{"formula": "SnSiO4", "sg": "P21/c", "case": "+2.4% biaxial strain in the (001) plane", "xc": "revPBE", "hole effective mass m_h* harmonically averaged over directions [m_e]": 1.544}
{"formula": "ferroelectric LiNbO3", "sg": "R3c", "experimental value": "C44 = 59.5 GPa (single crystal), Poisson's ratio = 0.25, longitudinal speed of sound = 6570 m/s, transverse speed of sound = 3.777 km/s (trigonal, single crystal, 293 K, Hill average of single-crystal constants, adiabatic, resonance), Debye temperature = 503 K", "xc": "PET-OMAD-S (machine-learned potential)", "c44 [GPa]": 60.22, "Poisson's ratio from the Hill-averaged bulk and shear moduli": 0.244, "polycrystalline longitudinal sound velocity [km s⁻¹]": 6.572, "v_t (polycrystal) [km s⁻¹]": 3.823, "Debye characteristic temperature from elastic data [K]": 576.3}
{"formula": "Pb6C5Ge", "sg": "P3m1", "xc": "rev-vdW-DF2", "density ρ [g/cc]": 9.107, "average nearest-neighbor distance ⟨d_NN⟩ [Å]": 2.350, "length of lattice vector a [Å]": 3.829, "c [Å]": 19.76, "avg. 1NN shell distance (Pb site) [Å]": 2.330}
{"formula": "Ga6P2As3Sb", "sg": "Cm", "xc": "r2SCAN+D3(BJ)", "conduction-band effective mass [m_e]": 0.09}
{"formula": "ordered Ba0.5Ca0.5ZrO3", "sg": "Cmmm", "xc": "GGA-PBE", "total energy with respect to the Imm2 structure [meV per atom]": 32.68}
{"formula": "wurtzite aluminium phosphide", "sg": "P6_3mc", "case": "uniaxially strained by +2% along [1-100]", "xc": "GGA-PBE", "remark": "without LO-TO splitting", "highest-frequency Γ mode without LO–TO splitting [1/cm]": 420}
{"formula": "ilmenite-type manganese metagermanate", "sg": "R-3", "case": "at 15 GPa", "experimental value": "MnGeO3 (R-3) at ambient pressure: a = 5.015, c = 14.324 Å (X-ray diffraction); MnGeO3 (orthopyroxene (enstatite type), Pbca) at ambient pressure: density = 4.777 g/cm³ (X-ray lattice constants)", "xc": "r²SCAN", "length of lattice vector a [Å]": 4.926, "c [Å]": 13.90, "density ρ [g/cc]": 5.986, "average nearest-neighbor distance ⟨d_NN⟩ [Å]": 1.881, "minimum first-shell distance around Mn [Å]": 2.035, "longest Mn bond length in the first coordination shell [Å]": 2.243}
{"formula": "InAlNSb", "sg": "P3m1", "case": "uniaxially strained by +1% along [0001]", "xc": "GGA-PBE", "V/N [Å3/atom]": 22.3}